Simulation summary

1. K₂Mg₃GeP₄ in C222, orthorhombic: rSCAN (remark: doubtful: it includes the strain energy of another functional's geometry) formation energy -0.63 eV per atom
2. Ta₃W₅ in P4/mmm, tetragonal: hybrid DFT (HSE06) density of states within about 0.2 eV of the Fermi level 0.377 states/eV per atom
3. NiPSe₃ in C2/m, monoclinic: r²SCAN+rVV10 (remark: not the ground state) lattice constant a 6.142 Å, lattice constant b 10.64 Å, lattice constant c 6.911 Å, density 5.027 g/cm³, mean distance to the nearest neighbour 2.272 Å, β of the conventional cell 107.1 °; vs measured: a = 6.14 Å (on the paper's own axes)
4. vacancy-ordered double perovskite Cs₂RuBr₆: SevenNet-l3i5 (machine-learned potential) shear modulus (Hill average) 4.63 GPa, Young's modulus (Hill average) 11.89 GPa, elastic constant C11 13.78 GPa, elastic constant C12 6.88 GPa, elastic constant C44 5.64 GPa, Poisson's ratio (Hill average) 0.284
5. Ca2RuRhGe2 in P-4m2: PBEsol+DMFT largest lasting moment of a d shell in the paramagnet 0.073 μB, largest instantaneous moment of a d shell 1.424 μB, mass enhancement of the quasiparticles 1.050
6. K₃Ta₂BiO₉ in P3̄m1, trigonal: WC (remark: doubtful: it includes the strain energy of another functional's geometry) formation energy -2.18 eV per atom
7. AgSO₄ in P1̄, triclinic: DFT (r2SCAN) (remark: without LO-TO splitting) highest zone-center phonon 1099 cm⁻¹; vs measured: AgSO4 (beta, monoclinic CuSO4-related, P21/c): highest zone-centre phonon = 1184 cm⁻¹ (powder, Raman spectroscopy)
8. Co₃Al₂Ge₂ in Immm, orthorhombic: DFT (r2SCAN) lowest optical phonon at the zone centre (negative if imaginary) 113.1 cm⁻¹
9. AcInF6 in R-3m, at 8 GPa: TASK calculated smallest direct gap 8.024 eV
10. CaIrN in P4₂/mmc, tetragonal: DFT (r2SCAN) density 8.519 g/cm³, mean distance to the nearest neighbour 2.095 Å, lattice constant a 3.751 Å, lattice constant c 6.825 Å, mean distance from the Ir site to its 2 nearest neighbours 1.875 Å
11. Be2Cd3STe4 in Imm2: hybrid DFT (HSE06) density 5.447 g/cm³, mean distance to the nearest neighbour 2.452 Å, lattice constant a 4.236 Å, lattice constant b 21.14 Å, lattice constant c 6.113 Å, mean distance from Be to its nearest neighbour 2.105 Å
12. Rb₂CaCl₂Br₂ in I4/mmm, tetragonal: DFT-PBEsol mean electronic relative permittivity 2.724, long-wavelength refractive index (mean over directions) 1.650, birefringence (extraordinary less ordinary index) 0.018
13. CuAlW₂O₈ in C2/c, monoclinic: LDA+U (remark: doubtful) hole mass (harmonic mean over directions) 2.773 m_e
14. SrAgO₂ in P4/mmm, tetragonal: HISS (remark: without LO-TO splitting) highest zone-center phonon 576 cm⁻¹
15. YCdCu in I4mm: hybrid DFT (HSE06) volume 21.2 Å³ per atom
16. Ge₅C₃ in R3m, rhombohedral: MS0 density of states within about 0.2 eV of the Fermi level 0.136 states/eV per atom